Q: What does r2SCAN give for the (010) BiScSe<sub>3</sub> surface (#11) (d<sub>slab</sub> = 7.9 Å)?
A: The computed band gap is 1.64 eV.

Task: estimate the PBEsol result for the (11-20) Cd<sub>2</sub>Th surface (#191) (d<sub>slab</sub> = 12.5 Å).
Answer: computed band gap 0.00 eV

Q: What does r2SCAN give for the (100) LaO<sub>2</sub>SbY surface (#107) (d<sub>slab</sub> = 9.8 Å)?
A: The computed band gap is 0.00 eV.

Task: estimate the HSE03 result for the (100) Ge<sub>2</sub>NiY surface (#63) (d<sub>slab</sub> = 8.1 Å).
Answer: computed band gap 0.00 eV

Q: What does HSE06 give for a (10-10) film of MgLaCu2 (about 8 Å thick)?
A: The computed band gap is 0.00 eV.

Q: What does HSE06 give for a (010) film of FePRe (~8 Å thick, outermost Fe replaced by Co)?
A: The computed band gap is 0.00 eV.

Task: estimate the HSE06 result for Sc2CoAl4Ge2 (I4/mmm).
Answer: computed band gap 0.00 eV

Q: What does HSE06+D3 give for Mo<sub>2</sub>S<sub>5</sub>Se<sub>3</sub>Sn<sub>2</sub> (#8)?
A: The computed band gap is 0.90 eV.

Q: What does HSE12 give for the (100) InLa<sub>4</sub>Te<sub>3</sub> surface (#139) (d<sub>slab</sub> = 9.6 Å)?
A: The computed band gap is 0.00 eV.

Q: What does HSE06 give for the (110) surface of CoPt3Cu2 (Pmm2) (6.5 Å film)?
A: The computed band gap is 0.00 eV.

Task: estimate the r2SCAN result for the (110) Co<sub>2</sub>CuZr<sub>3</sub> surface (#123) (d<sub>slab</sub> = 9.0 Å).
Answer: computed band gap 0.00 eV

Task: estimate the HISS result for BiLa<sub>3</sub>Te<sub>2</sub> (#12).
Answer: computed band gap 0.00 eV

Task: estimate the HSE06 result for a (11-20) film of CGe<sub>3</sub> (thickness ≈ 7 Å, indexed as {110} in the underlying cubic cell, Sn substituted for the outermost Ge).
Answer: computed band gap 0.00 eV

Q: What does HSE06 give for Ga<sub>2</sub>LaSc<sub>2</sub> (#139)?
A: The computed band gap is 0.00 eV.

Task: estimate the SG4 result for Ni<sub>6</sub>S<sub>2</sub>Si (#107).
Answer: computed band gap 0.00 eV

Q: What does HSE06 give for a (001) film of CeTeCl (about 8 Å thick, with Se for the outermost Te) (remark: doubtful)?
A: The computed band gap is 2.16 eV.

Q: What does HSE06 give for the (10-10) InLaNi surface (#189) (d<sub>slab</sub> = 6.4 Å)?
A: The computed band gap is 0.00 eV.

Task: estimate the HISS+SOC result for I<sub>2</sub>La<sub>2</sub>Pb (#164).
Answer: computed band gap 0.18 eV

Q: What does HSE12 give for the (010) Sc<sub>3</sub>SiTe<sub>2</sub> surface (#12) (d<sub>slab</sub> = 18.0 Å)?
A: The computed band gap is 0.00 eV.

Task: estimate the HSE06+D3(BJ) result for a sheet of S<sub>3</sub>Sb<sub>2</sub> (#11) (1-layer-thick film).
Answer: computed band gap 1.59 eV
Experiment gives bulk S3Sb2 (antimonite, Pnma) a band gap of 1.7 eV.

Q: What does DD-r²SCANH give for Cs5AuAsP (R3m)?
A: The computed band gap is 1.65 eV.

Q: What does HSE06 give for the (100) MnTa<sub>2</sub>W surface (#51) (d<sub>slab</sub> = 8.9 Å)?
A: The computed band gap is 0.00 eV.

Task: estimate the PBEsol result for Nb3Mo2CrC5N (Cm) (remark: not the ground state).
Answer: computed band gap 0.00 eV

Q: What does HISS give for the (010) S<sub>3</sub>SnZr surface (#62) (d<sub>slab</sub> = 3.7 Å)?
A: The computed band gap is 3.14 eV.
Measurements on bulk S3SnZr (Pnma) find a band gap of 1.16 eV (powder, optical measurement).